Bi2TiAlO6 [P4/mmm] by DFT-r2SCAN => E<sub>f</sub> -2.18 eV/atom
TaNb<sub>4</sub>N<sub>5</sub> [Cm] by PET-MAD-S 1.6 (machine-learned potential) => E<sub>f</sub> -1.37 eV/atom
PbCu<sub>2</sub>S<sub>2</sub> [I4/mmm] by DFT-r2SCAN (remark: doubtful) => direction-averaged hole mass m<sub>h</sub> (harmonic mean) 0.429 m_e, isotropic shear modulus μ (Hill approximation) 23.85 GPa, Hill-averaged Young's modulus 64.98 GPa, isotropic Poisson ratio (VRH) 0.362, polycrystalline longitudinal elastic wave velocity v<sub>l</sub> 3.865 km/s, v<sub>t</sub> (polycrystal) 1.796 km/s
LaGaGe [P-6m2] by DFT-r2SCAN => mean carrier speed at the Fermi energy 4.378 10⁵ m/s
K<sub>3</sub>NbO<sub>8</sub> [I-42m], +3.6% (100) biaxial strain, out-of-plane dimension fixed by DFT-PBEsol => energy relative to the unstrained structure 7.385 meV atom⁻¹, average in-plane normal stress (+ tensile, − compressive) 2.235 GPa
RuCo [R-3m] by DFT-PBEsol => atomic volume 12.1 Å3/atom
KEuHfNbO<sub>6</sub> [F-43m] by LAK => largest local magnetic moment (spin contribution) 6.460 μ_B
MgZn<sub>3</sub>Se<sub>4</sub> [R-3m] by SevenNet-l3i5 (machine-learned potential) => E<sub>f</sub> -0.60 eV/atom
NbReSSe3 [P3m1] by LDA (VWN) => density of states within about 0.2 eV of the Fermi energy 0.731 states/eV per atom, largest local magnetic moment (spin contribution) 0.000 μ_B
SnSb2Se2Te2, sheet, +1.6% uniaxial strain along a shortest lattice vector by PET-OMAD-S (machine-learned potential) => energy relative to the unstrained structure 0.817 meV atom⁻¹, in-plane uniaxial stress (+ tensile, − compressive) 0.759 N/m
Sb<sub>2</sub>STe<sub>2</sub> [R3m] by GW (G0W0@PBE) => calculated E<sub>g</sub>^dir 0.580 eV
YSc2N3 [P-3m1] by PET-OMAD-S (machine-learned potential) => total-energy difference E − E(ordered P2/m) -16.98 meV atom⁻¹
As [Pm-3m] by rSCAN => mean carrier speed at the Fermi energy 16.76 10⁵ m/s
CuAu-type InGaAs<sub>2</sub>, ε<sub>biax</sub> = -0.75% in the (001) plane by DFT-PBE => atomic volume 26.4 Å3/atom
Ge3SO6 [Cmcm], at 2 GPa by DFT (LDA) => atomic volume 13.3 Å3/atom
potassium magnesium fluoride fluoroperovskite, ε<sub>biax</sub> = +2.4% in the (001) plane by GW (G0W0@PBE) => calculated E<sub>g</sub>^dir 11.13 eV
Mg<sub>3</sub>H<sub>4</sub>Se<sub>5</sub> [P-3m1], 2 GPa by DFT-HSE06 => calculated E<sub>g</sub>^dir 3.428 eV
InGaSeTe [P-6m2], under uniaxial strain of +3.6% in the [11-20] direction by PBE+D3(BJ) => lowest optical phonon frequency at Γ (imaginary shown as negative) 16.15 cm^-1
NbWV<sub>2</sub>S<sub>8</sub> [P-6m2], FM by PBE+D3(BJ) => density of states within about 0.4 eV of the Fermi energy 0.417 states/eV per atom, spin polarization P close to the Fermi level -17.38 %, largest local magnetic moment (spin contribution) 0.782 μ_B
Ta<sub>5</sub>NbC<sub>2</sub>N<sub>4</sub> [Cm] by PET-OMat-S (machine-learned potential) (remark: without LO-TO splitting) => maximum zone-center phonon frequency (no LO-TO splitting) 754 cm^-1
rocksalt silicon carbide [Fm-3m] by DFT-PBEsol => atomic volume 8.3 Å3/atom; vs experiment: SiC (R3m): volume 10.36 Å³/atom (diffraction)
La<sub>2</sub>CuZrS<sub>6</sub> [Fm-3m] by SevenNet-0 (machine-learned potential) (remark: without LO-TO splitting) => maximum zone-center phonon frequency (no LO-TO splitting) 488 cm^-1
Ba3Ti2SnO9 [Amm2], +2.4% uniaxial strain along [001] by SevenNet-l3i5 (machine-learned potential) => energy relative to the unstrained structure 4.004 meV atom⁻¹, stress along the uniaxial loading direction (positive for tension) 3.689 GPa
In4GaAlP6 [Pm], -1.5% uniaxial strain along [100] by DFT-PBE => calculated E<sub>g</sub> 0.84 eV
WNb<sub>2</sub> [P-3m1], ε<sub>biax</sub> = -0.5% in the (0001) plane by PET-OMAD-S (machine-learned potential) (remark: without LO-TO splitting) => maximum zone-center phonon frequency (no LO-TO splitting) 192 cm^-1
WMoO6 [P21] by DFT-PBEsol (remark: doubtful: this method may have relaxed the cell to another structure than the given one) => calculated E<sub>g</sub> 1.22 eV
Ga<sub>3</sub>PSb<sub>2</sub> [Imm2] by DFT-PBE (remark: without LO-TO splitting) => maximum zone-center phonon frequency (no LO-TO splitting) 330 cm^-1
MoSTe [F-43m] by DFT-PBE => E<sub>f</sub> -0.53 eV/atom
Li2SrSiO4 [P3121], +3.38% shear strain between [11-20] and [1-100] by PET-OMat-S+D3(BJ) (machine-learned potential) => energy relative to the unstrained structure 2.338 meV atom⁻¹, shear stress component 1.985 GPa
cadmium telluride [Fm-3m], same cell size and shape as MnTe by DFT-PBE (remark: without LO-TO splitting) => maximum zone-center phonon frequency (no LO-TO splitting) 137 cm^-1; vs experiment: unstrained CdTe (F-43m): highest zone-centre phonon 141 cm⁻¹ (Raman scattering)
CoPtSi<sub>2</sub> [P2<sub>1</sub>] by MACE-MPA-0 (machine-learned potential) => atomic volume 12.7 Å3/atom
RbCl<sub>3</sub> [I4/mmm] by DFT-PBE => atomic volume 30.3 Å3/atom